Computed values

## PbAl2Te4 in I422
HSE06@PBE results
calculated band gap: 1.45 eV

## Ag3SBr in R3
HSE06@PBE results
calculated band gap: 1.49 eV
measured: Ag3SBr (cubic anti-perovskite, Pm-3m): band gap = 0.97 eV (film, photothermal deflection spectroscopy)